r2SCAN meta-GGA predicts that wurtzite-derived Zn3WN4 has a formation enthalpy of -0.42 eV atom⁻¹.

r2SCAN meta-GGA gives a He interstitial (He_i) in ordered Hf0.5Zr2.5N2 (C2/m) an Eb of one added He atom of -2.37 eV, an effective volume of one added helium atom of 4.5 Å^3 and a net spin moment change of the simulation cell after inserting one helium atom of 0.00 μB.

r2SCAN meta-GGA predicts that SrCaZn2As3 (C2/m) has a magnetic moment of 0.00 μB/atom.

r2SCAN+U gives Bi28Mo2O47 (P1) a formation enthalpy of -1.42 eV atom⁻¹.

r2SCAN meta-GGA predicts that Mo2CuP (C2/m) has a magnetic moment of 0.00 μB/atom.

r2SCAN, for its lowest face gives CaLaN4 (C2) a surface energy γ of 0.66 J/m2 and an electron work function of 1.90 eV.

r2SCAN+rVV10 predicts that the (010) face of monoclinic Bi2O3 has a semi-local DFT electron affinity (EA) of 2.56 eV and an ionization potential (semilocal DFT) of 5.20 eV.

HSEsol predicts that Bi2(SeO3)2(SeO4) (C2/c) has a theoretical bandgap energy of 5.08 eV.

r2SCAN meta-GGA gives TbInGe2O7 (C2/c) (remark: 4f moments left out) a magnetic moment of 0.00 μB/atom.

r2SCAN meta-GGA gives a neutral N-site vacancy (V_N) in low-pressure Mg3BN3 (N-rich) a formation energy E_f of 3.86 eV.

HSE06 hybrid DFT predicts that BiTa3O9 (Pnma) has a theoretical bandgap energy of 4.14 eV.

r2SCAN meta-GGA predicts that Zn17CoW18N36 (P-3m1) has a mass density of 11.70 g/cm³, a decomposition energy (negative if stable) of 52 meV/atom and a cohesion energy of 5.20 eV atom⁻¹.

r2SCAN+rVV10 predicts that La4IrGa3 (Pmm2) has a mass density of 7.53 g/cm³, a decomposition energy (negative if stable) of 37 meV/atom, a cohesion energy of 4.89 eV atom⁻¹ and a density of states at the Fermi energy of 0.91 per eV per atom.

When La2CoO4 (Cmce) is measured, the volume is 13.50 Å³/atom (diffraction). r2SCAN meta-GGA gives La2CoO4 (P4_2/ncm) a volume of 13.8 Å³/atom.

When Mn2Sn (P63/mmc) is measured, the saturation magnetisation is 0.59 T (at liquid air temperature). r2SCAN meta-GGA predicts that Mn2Sn (C2/m) has a max. atomic moment of 3.90 μB, a saturation magnetisation μ_0M_s of 0.00 T and an absolute DOS spin polarization at EF of 0.00 %.

r2SCAN meta-GGA gives ordered Mg0.25Zn0.75S (P-43m) a volume of 20.3 Å³/atom.

r2SCAN+rVV10 predicts that Ca3MgSn3 (C2/m) has a bulk modulus K of 43 GPa.

HSE06, as a correction to r2SCAN+rVV10 gives the (010) face of Ga2AlN3 (Imm2) an E_vac − E_VBM (HSE06) of 6.67 eV and a hybrid-functional (HSE06) electron affinity at the most stable facet of 2.88 eV.

HSE06 hybrid DFT gives wurtzite-derived Mg2SbN3 (Cmc21) a volume of 13.4 Å³/atom.

r2SCAN meta-GGA predicts that Ba4Nb3O10 (I4/mmm) has a volume of 14.8 Å³/atom.

r2SCAN meta-GGA gives LaNiCd (P-62m) a bulk modulus K of 72 GPa.

HSE06 hybrid DFT predicts that RuAl15Bi8As8 (C2) has a theoretical bandgap energy of 0.43 eV.

r2SCAN meta-GGA gives Sc5MgGa3 (P63/mcm) a mass density of 4.22 g/cm³, a decomposition energy (negative if stable) of 7 meV/atom, a cohesion energy of 3.91 eV atom⁻¹ and a density of states at the Fermi energy of 0.62 per eV per atom.

r2SCAN meta-GGA gives Ta3Mo2Os (P-3m1) a magnetic moment of 0.00 μB/atom.

r2SCAN+U gives Ni3(AsO4)2 (Cmce) (remark: the magnetic order is undecided) a max. atomic moment of 1.71 μB, a saturation magnetisation μ_0M_s of 0.17 T and an energy gain of the FM state over the most stable alternative spin configuration of -4 meV per magnetic atom.

r2SCAN meta-GGA gives TaFePt2 (I4/mmm) a minimum site-exchange energy of two unlike atoms of 0.78 eV.

r2SCAN meta-GGA gives the (112) face of Ni5SiP (P4/mmm) a r²SCAN ΔE_ads(O) of -0.31 eV, a r²SCAN ΔE_ads(N) of 0.01 eV and a nitrogen adsorption energy minus oxygen adsorption energy with the r2SCAN meta-GGA functional of 0.32 eV.

GGA-PBEsol gives the (110) face of Sc2TiPt3 (Immm) a work function φ of 3.85 eV.

HSE06 hybrid DFT predicts that Cu2BeSnTe4 (I-4) has a theoretical min. direct gap of 0.98 eV and a theoretical band gap with SOC of 0.52 eV.

r2SCAN+rVV10 gives the (100) face of Ag8CrSn3Te4S8 (Fmm2) (remark: perhaps lowered by a distortion) an E_surf of 0.55 J/m2.

r2SCAN with the RPA's correction predicts that Cu3Au-type Pt3Pb has an average vacancy-set energy with RPA correction of 0.74 eV.

r2SCAN meta-GGA predicts that La32Co2Ni22Rh8C (Fmm2) (no spin) has a formation enthalpy of -0.37 eV atom⁻¹.